Simulation summary

crystal  symmetry  system  theory  remark  result  experiment
GeLa2Rh3  R-3m  -  DFT-PBEsol  -  elastic stiffness coefficient c33 263.9 GPa; elastic stiffness coefficient c44 12.88 GPa; direction-averaged Drude plasma frequency 4.355 eV; Drude ħω_p (ab-plane component) 3.842 eV; free-carrier plasma energy in the c direction 5.233 eV; product of resistivity and electron mean free path, averaged over directions 13.80 10⁻¹⁶ Ω m²  -
CdSn2Se3  P-3m1  -  MACE-MPA-0 (machine-learned potential)  -  shear modulus (VRH average) 17.06 GPa; aggregate Young's modulus Y (VRH) 45.95 GPa; elastic stiffness coefficient c11 70.28 GPa; elastic stiffness coefficient c12 38.50 GPa; elastic stiffness coefficient c13 40.69 GPa; elastic stiffness coefficient c33 68.41 GPa  -
Al2Mg2O5  Ima2  -  MS1  -  theoretical VBM–CBM gap 3.93 eV  -
Al3InZn  Cm  -  DFT-PBEsol  -  a-axis lattice constant 5.651 Å; b 5.647 Å; c lattice constant 6.591 Å; crystal density 4.563 g/cm³; mean nearest-neighbour distance 2.641 Å; mean bond length at the Zn site for 5-fold coordination 2.582 Å  -
Ba2SSe  R3m  -  hybrid DFT (HSE06)  -  mean atomic volume 34.5 Å3/atom  -
ordered RbZnAs0.5Sb0.5  P-6m2  -  hybrid DFT (HSE06)  -  mean atomic volume 31.6 Å3/atom  -
BCl2CsO3Zn2  R32  biaxial ε∥ = -1%, (0001) plane  hybrid DFT (HSE06)  -  theoretical Eg^dir 5.963 eV; E_strained − E_unstrained 1.446 meV atom⁻¹; average in-plane stress (σxx + σyy)/2 (tensile > 0) -0.986 GPa  -
Br6SrTi  R-3m  -  DFT (r2SCAN)  -  mean clamped-ion dielectric constant 3.103; long-wavelength index of refraction (isotropic average) 1.761  -
ordered In0.6Ga0.2Al0.2Sb  Cm  -  hybrid DFT (HSE06)  -  theoretical Eg^dir 0.657 eV; mh* (harmonic average over directions) 0.093 m_e  -
CSi5Sn2  Cmm2  -  DFT-PBEsol  -  ΔEf 0.34 eV per atom  -
AgNbPtRh  I-4m2  -  SevenNet-0 (machine-learned potential)  -  elastic stiffness coefficient c44 61.20 GPa; isotropic Poisson ratio (VRH) 0.416; polycrystalline P-wave velocity 4.470 km s⁻¹; polycrystalline shear wave velocity 1.695 km s⁻¹; ΘD (elastic) 226.8 K  -
TiNbMoRu  F-43m  -  SevenNet-l3i5 (machine-learned potential)  -  polycrystalline P-wave velocity 5.392 km s⁻¹; polycrystalline shear wave velocity 1.988 km s⁻¹; ΘD (elastic) 266.4 K  -
CuO  P42/mmc  -1.6% uniaxial strain parallel to [100]  hybrid DFT (HSE06)  -  lowest Γ-point phonon frequency excluding acoustic modes (imaginary reported as negative) 170.6 cm⁻¹  -
PtTe2  Pa-3  -  DFT-PBEsol  -  theoretical VBM–CBM gap 0.00 eV  PtTe2 (1T monolayer, P-3m1): band gap 0.51 eV (monolayer, film, scanning tunneling spectroscopy)
CdCl6CsTl  P312  -  hybrid DFT (HSE06)  without LO-TO splitting  ω_max(Γ) 252 cm⁻¹  -
WHfS4  P-6m2  -  r²SCAN+D3(BJ)  -  lowest Γ-point phonon frequency excluding acoustic modes (imaginary reported as negative) 21.35 cm⁻¹  -
AuCs2I  Fm-3m  -  SevenNet-l3i5 (machine-learned potential)  -  mean atomic volume 46.4 Å3/atom  -
Ni3Y2Zn  R-3m  -  PBEsol+SOC  -  DOS within ~0.2 eV of EF 0.694 states/eV per atom  -
AuCuPd4  P4/mmm  -  DFT (r2SCAN)  -  phonon resistivity ρph perpendicular to c at T = 300 K 7.521 micro-ohm cm; phonon contribution to the c-axis resistivity at 300 K 8.639 micro-ohm cm; λep 0.237; electron mean free path at 300 K 15.55 nm  -
BaSrZn2SiGe  P3m1  -  DFT-PBEsol  -  elastic stiffness coefficient c33 69.51 GPa; elastic stiffness coefficient c44 34.08 GPa; Drude ħω_p (ab-plane component) 2.673 eV; free-carrier plasma energy in the c direction 1.087 eV; product of resistivity and electron mean free path, averaged over directions 45.62 10⁻¹⁶ Ω m²; product of resistivity and electron mean free path in the ab plane 34.23 10⁻¹⁶ Ω m²  -
VIrNi  P63/mmc  -  SevenNet-0 (machine-learned potential)  -  shear modulus (VRH average) 55.18 GPa; aggregate Young's modulus Y (VRH) 152.3 GPa; elastic stiffness coefficient c11 285.1 GPa; elastic stiffness coefficient c12 193.9 GPa; elastic stiffness coefficient c13 124.3 GPa; elastic stiffness coefficient c33 464.6 GPa  -
AlIn2Lu  P4/mmm  -  PET-OMAD-S (machine-learned potential)  -  bulk modulus B0 72 GPa  -
Cs2O6OsSr  Fm-3m  -  PET-OMat-S (machine-learned potential)  without LO-TO splitting  ω_max(Γ) 777 cm⁻¹  -
Cu2GeHgSSeTe2  Cm  +2.4% uniaxial strain parallel to [001]  DFT (r2SCAN)  -  mean atomic volume 25.3 Å3/atom  -